First-principles data

| formula | symmetry | system | lab value | functional | remark | result |
|---|---|---|---|---|---|---|
| tetragonal Ag2HgSiTe4 | I-42m | - | - | PBEsol | - | formation energy -0.06 eV per atom |
| Hf3Ti2N5 | R-3m | neutral N vacancy (site 1 of 3), 40-atom cell | - | PBE | - | mean outward shift of the defect site's first shell of neighbours 0.057 Å; largest shift of a host atom 0.093 Å |
| trigonal CMo2N3Nb2 | P3m1 | neutral carbon-on-nitrogen antisite defect (CN) (site 2 of 3), 32-atom host supercell, chemical potentials taken from the elemental phases | - | PBE | doubtful: it includes the strain energy of another functional's geometry | formation energy 1.16 eV |
| rhombohedral MgGeN2 (magnesium germanium nitride) | R3m | (11-20) face, thickness t = 4.8 Å | - | PBEsol | - | surface energy 1.43 J/m² |
| trigonal Ge3Si | P3m1 | neutral lithium interstitial (Li(i)), 36-atom host supercell, Ge-rich regime | - | rSCAN | - | formation energy 0.26 eV |
| rhombohedral LiNaNb2O6 | R3 | - | - | MS2 | - | calculated band gap 3.44 eV |
| In3Te4 | R-3m | sheet, 2 layers | - | PBE+D3 | - | density of states within about 0.2 eV of the Fermi level 0.221 states/eV per atom |
| Hf3S2Se2Te2 | - | neutral Te vacancy in a sheet, 27-atom cell | - | RPBE | doubtful | work function 4.49 eV |
| CoHf | - | (110) slab, ca. 9 Å thick, outermost hafnium exchanged for gallium | - | PBEsol | - | work function 4.66 eV |
| Ge2TeSe | Pmc21 | sheet, 2 layers | - | PBE0@PBE | doubtful: the cells may differ in a second way, such as a distortion that only some of them made, so their differences needn't come from the stated change | ionization energy 4.66 eV |
| Si (silicon) | - | - | volume 20.02 Å³/atom (298 K, diffraction) | r²SCAN | - | volume 20.1 Å³ per atom |
| MnCr2O4 | Fd-3m | neutral Cr-on-Mn antisite, 28-atom cell, from the pure elements | - | PBE | doubtful | formation energy 1.03 eV |
| tetragonal GaIn2NSb2 | I-4m2 | - | - | PBE+D3 | - | density of states within about 0.2 eV of the Fermi level 0.338 states/eV per atom |
| trigonal AgAlSb2Te5 | P3m1 | tin replacing aluminum (SnAl), substitution level 1/4 | - | r²SCAN+rVV10 | - | lattice constant a 4.229 Å; lattice constant c 17.03 Å; mean distance from the doped site to its 6 nearest neighbours 3.045 Å; change in volume per atom 1.513 % |
| cubic CuS4Ti2 | - | - | volume 17.89 Å³/atom (293 K, diffraction) | AM05 | - | volume 17.4 Å³ per atom |
| tetragonal Al4CoCu | P4/mmm | - | - | r²SCAN | - | density of states within about 0.4 eV of the Fermi level 0.509 states/eV per atom |
| orthorhombic antimony triselenide | - | two-dimensional structure, 2L | - | TPSS | - | hole mass (harmonic mean over directions) 0.666 m_e |
| trigonal Al2InN3 | P3m1 | - | - | PBEsol | - | calculated widest gap near the Fermi level 0.573 eV; calculated gap between filled and empty levels 0.573 eV |
| Ca2Zn2S3Se | P3m1 | (11-20) surface, 8.3 Å film | - | PBE | - | ionization energy 5.16 eV |
| TaNbP2 | Imm2 | - | - | optB88-vdW | - | density of states within about 0.4 eV of the Fermi level 0.328 states/eV per atom |
| monoclinic Ge2Si3 | C2/m | (001) face, 10.6-Å-thick slab passivated with hydrogen | - | PBE0@PBE | - | ionization energy 5.49 eV |
| SnSi5C6 | P3m1 | B substituting for C (site 1 of 6), 1 in 18 | - | PBE | doubtful | net spin moment of the cell 0.183 μB; largest spin moment on one atom 0.015 μB |
| β-silicon nitride | - | (0001) face, thickness t = 7.3 Å | bulk Si3N4 (c (cubic), Fd-3m): band gap 4.8 eV | HSEsol | - | calculated band gap 3.23 eV |
| orthorhombic LaNaO6Zr2 | Imm2 | - | - | r²SCAN | - | electron effective mass 1.01 electron masses |